r²SCAN predicts that SrMg₂Sb₂O₈ [R3̄, no. 148] has a volume per atom of 13 Å³ per atom.
r²SCAN gives BaTaO₃ [Pm3̄m, no. 221] a volume per atom of 14 Å³ per atom.
r²SCAN predicts that PbHgSe₂ [Pmc2₁, no. 26] has a volume per atom of 34 Å³ per atom.
GAM gives ZrRuSi [Pnma, no. 62] a volume per atom of 16 Å³ per atom. In the lab, ZrRuSi (P-62m) shows a volume of 15.78 Å³/atom (diffraction).
r²SCAN predicts that Y₃ZnGa₂ [I4/mmm, no. 139] (+1.5% equibiaxial strain in (001)) has a volume per atom of 23 Å³ per atom.
BEEF-vdW gives MnRuZnGa [F-43m] (spins parallel) a volume per atom of 14 Å³ per atom.
r2SCAN+rVV10 predicts that Zr₃Ti₃Ir₂ [R32, no. 155] has a volume per atom of 18 Å³ per atom.
SOGGA11 gives WNi₇ [P6̄m2, no. 187] (-3% uniaxial strain parallel to [11̄00]) a volume per atom of 12 Å³ per atom.
PBEsol predicts that Ta₂MoSi₂C₅ [P3m1, no. 156] (ordered, space group P3m1, 36% unlike pairs) has a volume per atom of 12 Å³ per atom.
PBEsol predicts that Pb4SnSe3Te2 [I4mm] (+2% biaxial strain in the (001) plane) has a volume per atom of 31 Å³ per atom.
GFN1-xTB (tight binding) gives Ag₇Cu [P4/mmm, no. 123] (-1% equibiaxial strain in (110)) a volume per atom of 18 Å³ per atom.
rev-vdW-DF2 predicts that WNbTe₄ [Cmm2, no. 35] has a volume per atom of 26 Å³ per atom.